First-principles data

crystal  space group  theory  result  measured
CdSb2S3Br2  #11  r2SCAN+D4  net spin moment 0.0 μB per atom  -
Al3ScC3  #160  r2SCAN+rVV10  net spin moment 0.0 μB per atom  -
Hg2SbF6  C2/m  r2SCAN+D4  E_f -2.0 eV per atom  -
Cs2ZnF4  Pnma  r2SCAN  net spin moment 0.0 μB per atom  -
Cs2W3O12Te  #173  r2SCAN, of the electrons alone, at long wavelengths  n 2.023; birefringence 0.159  -
ZrHf2S  #187  r2SCAN  crystallographic density D_x 9.72 g/cm^3; signed distance to the hull of all other phases (positive above) 97 meV per atom; cohesive energy per atom 6.17 eV per atom; electronic DOS g(E_F) 0.41 per eV per atom  -
NbB2  #166  PBEsol  PBEsol (∂P/∂T)_V at 300 K 3.66 MPa/K  -
Al5Ni2Zr  #139  r2SCAN  crystallographic density D_x 4.93 g/cm^3; signed distance to the hull of all other phases (positive above) 3 meV per atom; cohesive energy per atom 4.74 eV per atom; electronic DOS g(E_F) 0.29 per eV per atom  -
PaO2Br  #63  r2SCAN+rVV10  crystallographic density D_x 6.67 g/cm^3; signed distance to the hull of all other phases (positive above) -41 meV per atom; cohesive energy per atom 6.71 eV per atom  -
YBaTe2  #194  r2SCAN, for the best-conducting or the mean polarisation  energy of the first plasmon for the polarisation of highest conductivity or averaged over polarisations 11.14 eV  -
Ca4LaO10B3  #8  DD-r2SCANH with spin-orbit coupling  offset of the lowest direct gap above the band gap computed with DD-r²SCANH 0.00 eV  -
SnSeS  #11  HSE06  theoretical band gap E_g 1.6 eV  SnSeS (alloy, P-3m1): band gap 1.59 eV (nanostructure, diffuse reflectance)